With HISS+SOC, we obtain for NiTe (Cmcm) a volume of 19.0 Å³ per atom. In the lab, NiTe (P63/mmc) shows a volume of 18.15 Å³/atom (diffraction). Calculations on ScPdIn<sub>5</sub> (P4/mmm) with DFT (r2SCAN) yield a volume of 22.3 Å³ per atom. With hybrid DFT (HSE06), we obtain for Sr<sub>2</sub>PtPd<sub>3</sub> (R-3m) ((10-10)-plane biaxial strain: +0.8%) a volume of 20.5 Å³ per atom. Calculations on Cd4SrO5 (I4/m) with DFT (PBEsol) yield a volume of 13.6 Å³ per atom. With DFT-LDA, we obtain for TiMoGe<sub>2</sub>Si<sub>2</sub> (Amm2) (-2% [001] uniaxial strain) a volume of 13.9 Å³ per atom. Calculations on VHg<sub>2</sub> (I4/mmm) with HSEsol yield a volume of 18.0 Å³ per atom. With r²SCAN+SOC, we obtain for HfTi<sub>3</sub>Pd<sub>2</sub> (P4mm) a volume of 16.8 Å³ per atom. Calculations on KGaGeSe<sub>4</sub> (I-4) with PBEsol+D3(BJ) yield a volume of 27.7 Å³ per atom.